## CsBa<sub>2</sub>TaO<sub>5</sub> [Immm]
DFT-r2SCAN results
V/N: 18.2 Å3/atom

## Sr<sub>2</sub>BaAl [P4mm]
DFT-PBEsol results
V/N: 42.2 Å3/atom

## LaCr<sub>2</sub>Si<sub>2</sub>C [P4/mmm], -0.5% uniaxial strain parallel to [001]
SevenNet-0 (machine-learned potential) results
V/N: 14.6 Å3/atom

## monoclinic BaSrN₆Cl₂ [Pm]
DFT-HSE06 results
V/N: 18.5 Å3/atom

## SnSiO<sub>4</sub> [Cmmm]
SevenNet-l3i5 (machine-learned potential) results
V/N: 10.1 Å3/atom

## BeAlSiP<sub>3</sub> [Cc]
optPBE-vdW results
V/N: 18.3 Å3/atom

## W [Pm-3n], -1.5% biaxial strain in the (001) plane
DFT-PBEsol results
V/N: 15.6 Å3/atom
experiment: unstrained W (Pm-3n): volume 16.42 Å³/atom (diffraction)

## TaV<sub>5</sub> [P-3m1]
DFT-r2SCAN results
V/N: 14.1 Å3/atom

## Cu2Sc2STe3 [C2], +0.5% biaxial strain in the (100) plane
r2SCANh+SOC results
V/N: 23.6 Å3/atom

## cubic perovskite strontium ferrate(IV), +4.5% uniaxial strain parallel to [001]
DFT-HSE06 results
V/N: 11.5 Å3/atom

## CdHg<sub>3</sub>SeTe<sub>3</sub> [R3m]
DFT-r2SCAN results
V/N: 33.9 Å3/atom

## Pb<sub>6</sub>S<sub>5</sub> [C2/m], ε<sub>biax</sub> = -1% in the (001) plane
HISS results
V/N: 27.3 Å3/atom